Calculated properties

Ti4SiN2 (Cmcm) by r²SCAN -> volume 12.1 Å³/atom
Sr₆Rh₅O₁₅ (R32) by r²SCAN -> formation energy -2.00 eV/atom
BaGeSe3 (Cmce) by derived from G0W0@HSE06 -> widening of HSE06's gap by G0W0 0.62 eV
(111)-oriented K₂CaBr₄ surface (Pbam) by r²SCAN -> ionization potential 6.39 eV
NaZr₂VF₁₁ (C2/m) by r2SCAN+U -> formation energy -3.74 eV/atom
wurtz-stannite Cu₂MgSiSe₄ by r²SCAN -> magnetic moment 0.00 μB/atom
Ti₂Nb₂C₃ (R-3m), double counting: fixed, bands: r2scan, kelvin: 600 by r2SCAN+DMFT at 600 K with a fixed double counting, paramagnetic -> paramagnet's gap by DMFT 0.0 eV, mass enhancement by DMFT 1.06, electronic heat capacity coefficient γ by DMFT, per formula unit 3.7 mJ/(mol K²), paramagnet's largest lasting local moment along one axis by DMFT 0.00 μB, largest instantaneous local moment along one axis by DMFT 1.65 μB
Ba₆N₃H₂Br (C2/m) by r²SCAN -> formation energy -0.89 eV/atom
KNbS₂ (P6₃/mmc) by r²SCAN -> density 4.04 g/cm³, energy above competing phases -5 meV/atom, cohesive energy 4.69 eV/atom
RbInTe₂ (R-3m) by r2SCAN+rVV10 -> density 5.38 g/cm³, energy above competing phases 130 meV/atom, cohesive energy 2.89 eV/atom
skutterudite CeFe₄P₁₂ by r2SCAN+DMFT at 600 K with a fixed double counting and no 4f levels on tetravalent Ce -> instantaneous local moment by DMFT 1.526 μB
LuThSe₂ (R-3m) by r²SCAN -> density 9.68 g/cm³, energy above competing phases 13 meV/atom, cohesive energy 5.59 eV/atom, states at Fermi level 0.55 per eV per atom
Zr2SnC MAX phase (P63/mmc) by r²SCAN -> bulk modulus 137 GPa
Na₄TeO₅ (P-1) by r²SCAN -> bulk modulus 66 GPa
Fe4(PO4)3 (Cc) by r2SCAN+U -> formation energy -2.16 eV/atom
Sc3Ni3Ga (Cmcm), (001) surface, no spin by r²SCAN -> surface energy 1.65 J/m2
ZnTi4N3 (P63/mmc) by r²SCAN -> bulk modulus 201 GPa
AgAlTe2 (I-42d) by r²SCAN -> bulk modulus 47 GPa
P4N4F8 (P21/c) by r2SCAN+rVV10 -> magnetic moment 0.00 μB/atom
Ge4Se3S (P-1), light: sun, lifetime: 1, gap: HSE06, bands: semilocal, electron mobility: 140, shift: 0.24 by HSE06, with r2SCAN's spin-orbit correction and a shift set by hand (remark: with an input set by hand) -> calculated band gap in the cell 1.68 eV [lab value: GeS0.25Se0.75 (alloy, Pnma): band gap = 1.27 eV (nanostructure, diffuse reflectance)]
double perovskite Ca₂TiSiO₆ by r²SCAN -> formation energy -3.28 eV/atom
CaNi4In6 (I-42m) by r²SCAN -> density 7.57 g/cm³, energy above competing phases 20 meV/atom, cohesive energy 3.48 eV/atom, states at Fermi level 0.49 per eV per atom
hillite Ca₂Zn(PO₄)₂·2H₂O by r2SCAN+rVV10 -> formation energy -2.32 eV/atom
antiperovskite Sr₃SbN by r²SCAN -> density 4.75 g/cm³, energy above competing phases -99 meV/atom, cohesive energy 3.68 eV/atom